Calculated properties

r²SCAN+D3(BJ) run on ordered GaTe0.375Se0.625 [P3m1], antimony substitutional on selenium (site 5 of 5), 6.67% Sb finished: cell length a = 3.904 angstrom, unit cell dimension c = 32.49 angstrom, mean dopant-site bond length (CN = 3) = 2.594 angstrom, change in average atomic volume = 0.501 %
r²SCAN+rVV10 run on In3Se4 [R-3m] finished: cell length a = 3.992 angstrom, unit cell dimension c = 38.34 angstrom; vs experimental value: a = 3.964, c = 39.59 Å (layered rhombohedral)
HSE06 run on ordered Cs1.5Rb0.5AgBi [Pm], potassium substitutional on cesium (site 1 of 3), 5.56% K finished: cell length a = 7.154 angstrom, lattice constant b = 6.926 angstrom, unit cell dimension c = 7.384 angstrom, mean dopant-site bond length (CN = 15) = 4.209 angstrom, change in average atomic volume = -0.733 %
r²SCAN run on ZnP2 [Pna21], Sn substituting for P (site 1 of 2), 1 in 16 finished: cell length a = 9.325 angstrom, lattice constant b = 5.157 angstrom, unit cell dimension c = 5.047 angstrom, mean dopant-site bond length (CN = 4) = 2.563 angstrom, change in average atomic volume = 2.833 %
r²SCAN run on Y2GeAs [Cmcm] finished: cell length a = 4.206 angstrom, lattice constant b = 22.54 angstrom, unit cell dimension c = 4.030 angstrom, density = 5.657 g cm⁻³, average nearest-neighbour interatomic distance = 2.801 angstrom, shortest interatomic distance d_min = 2.779 angstrom
r²SCAN run on Hf3AlN [Cmcm], Ca substituting for Hf (14-fold site), 5.56% Ca finished: cell length a = 3.313 angstrom, lattice constant b = 11.36 angstrom, unit cell dimension c = 8.961 angstrom, mean dopant-site bond length (CN = 2) = 2.374 angstrom, change in average atomic volume = 1.476 %
r²SCAN run on lithium niobite (LiNbO2) finished: cell length a = 2.902 angstrom, unit cell dimension c = 10.42 angstrom, density = 5.759 g cm⁻³, average nearest-neighbour interatomic distance = 2.116 angstrom, average distance d_avg from O to the 6 nearest atoms = 2.123 angstrom; vs experimental value: a = 2.9, c = 10.46 Å (experimental value quoted from earlier work)
r²SCAN run on In5Ga2AsSb6 [Cm], tin substitutional on antimony (site 4 of 6), 8.33% Sn finished: cell length a = 19.77 angstrom, lattice constant b = 4.450 angstrom, unit cell dimension c = 11.07 angstrom, mean dopant-site bond length (CN = 4) = 2.753 angstrom, change in average atomic volume = -0.224 %
r²SCAN run on BaAuSn3 [I4mm] finished: cell length a = 5.061 angstrom, unit cell dimension c = 11.17 angstrom, density = 8.016 g cm⁻³, average nearest-neighbour interatomic distance = 2.962 angstrom, shortest interatomic distance d_min = 2.731 angstrom; vs experimental value: a = 4.997, c = 11.111 Å (293 K, diffraction)
r²SCAN run on MoPt2 [Cmcm], W substituting for Mo, 1 in 12 finished: cell length a = 8.325 angstrom, lattice constant b = 4.830 angstrom, unit cell dimension c = 4.526 angstrom, mean dopant-site bond length (CN = 12) = 2.776 angstrom, change in average atomic volume = 0.029 %
HSE06 run on CdC2O4 [P21/c], Si substituting for C, 1 in 8 finished: cell length a = 6.085 angstrom, lattice constant b = 5.360 angstrom, unit cell dimension c = 6.589 angstrom, mean dopant-site bond length (CN = 2) = 1.581 angstrom, change in average atomic volume = 3.160 %
r²SCAN run on β-zirconium monosilicide, aluminum substitutional on silicon, 1 in 12 finished: cell length a = 3.773 angstrom, lattice constant b = 9.997 angstrom, unit cell dimension c = 3.774 angstrom, mean dopant-site bond length (CN = 9) = 2.754 angstrom, change in average atomic volume = 0.995 %
r²SCAN run on Sc3WHf3N8 [R-3m] finished: cell length a = 6.301 angstrom, unit cell dimension c = 15.53 angstrom, density = 9.013 g cm⁻³, average nearest-neighbour interatomic distance = 2.166 angstrom, average distance d_avg from Sc to the 6 nearest atoms = 2.258 angstrom
r²SCAN run on Fe2Co2Ni [I4mm] finished: cell length a = 2.460 angstrom, unit cell dimension c = 18.50 angstrom, density = 8.547 g cm⁻³, average nearest-neighbour interatomic distance = 2.459 angstrom, shortest interatomic distance d_min = 2.456 angstrom
PBEsol run on cesium monouranate (Cs2UO4) [I4/mmm] finished: cell length a = 4.371 angstrom, unit cell dimension c = 14.83 angstrom; vs experimental value: a = 4.4, c = 14.831 Å (ceramic, 298 K, hot-pressed sample, powder XRD)
r²SCAN run on WMoCr [P4/nmm] finished: cell length a = 3.067 angstrom, unit cell dimension c = 9.179 angstrom, density = 12.76 g cm⁻³, average nearest-neighbour interatomic distance = 2.627 angstrom, shortest interatomic distance d_min = 2.591 angstrom